Calculated properties

Crystal  Symmetry  System  measured  Functional  Remark  Result
AgThAsO  #129  -  -  r2SCAN  -  volume 18.3 Å^3/atom
AlCu3SiSe5  #9  (021) surface  -  r2SCAN  -  surface energy per unit area 0.36 J m⁻²
NbTaO5  #109  -  -  HSE06  -  computed band-gap energy 3.10 eV
Nb8Al7MnO31F  #6  (001) surface  -  r2SCAN  may be polar  surface energy per unit area 0.86 J m⁻²
CoTi47Ge48  #6  -  -  r2SCAN  the magnetic order is undecided  net magnetization 0.02 Bohr magnetons per atom
Zr6Cs2Te9  #189  -  -  rev-vdW-DF2  -  enthalpy of formation -0.92 eV atom⁻¹
Sc2O2Te  #11  -  -  DD-r2SCANH with spin-orbit coupling  -  DD-r2SCANH minimum direct gap minus fundamental gap 0.58 eV
ZnCa4O5  #87  -  -  r2SCAN  -  volume 12.9 Å^3/atom
Li3Sb2(PO4)3  P21/c  -  -  DD-r2SCANH with spin-orbit coupling  -  computed band-gap energy 6.64 eV
NbIn14Te14  #2  (111) surface  -  r2SCAN+rVV10  perhaps lowered by a distortion  surface energy per unit area 0.38 J m⁻²
TaCu5Sm2Ba4O14  #127  -  -  r2SCAN  4f moments left out  net magnetization 0.00 Bohr magnetons per atom
Lu4Na2Si8PN17  #8  -  -  r2SCAN  -  bulk modulus K 183 GPa
HgAsP  #160  -  -  r2SCAN+rVV10  -  bulk modulus K 30 GPa
AlMgAgS3  #9  -  -  r2SCAN+rVV10  -  bulk modulus K 67 GPa
BeW4B4  #38  -  -  r2SCAN  -  net magnetization 0.00 Bohr magnetons per atom
rutile GeO2  #136  -  -  the study of doping limits (r2SCAN, against HSE06's band edges)  -  EF − EV at the p-type doping limit 0.51 eV; n-type doping limit below the conduction band minimum -1.20 eV
spinel Cr2MgO4  -  interstitial H (H_i)  -  r2SCAN+U  -  binding energy (BE) of one additional H atom -2.26 eV; ΔV on adding one H atom 6.4 Å3; net cell magnetic moment change ΔM for one added H atom 1 μ_B
InNb2C  #166  -  -  PBEsol  -  net magnetization 0.00 Bohr magnetons per atom
TaIrSi  Pnma  -  volume 14.64 Å³/atom (diffraction)  r2SCAN  -  volume 14.7 Å^3/atom
WKO3  #201  (211) surface  -  r2SCAN  perhaps lowered by a distortion  surface energy per unit area 0.80 J m⁻²
Al2Mo3W3  #155  (13-41) surface  -  r2SCAN  -  surface energy per unit area 3.31 J m⁻²
SiTe2  I-42d  Sb on Te's site  -  the study of a defect (r2SCAN+rVV10, against HSE06's band edges)  -  defect formation enthalpy at mid-gap EF under the growth conditions most favourable to the defect 1.51 eV
SrBiO3  R-3  -  -  r2SCAN  -  energy above the lowest-energy combination of other phases 22 meV per atom
BeCd4S5  #82  -  -  HSE06  -  volume 22.7 Å^3/atom